Simulation summary

Q: What does r2SCAN+D3 give for PtHg [P4/mmm]?
A: The volume is 17.3 Å^3/atom.
Measurements on it find a volume of 16.88 Å³/atom (diffraction).

Task: estimate the r2SCAN+D3 result for lacunar spinel GaMo₄S₈ [#216].
Answer: calculated direct gap E_g^dir 0.41 eV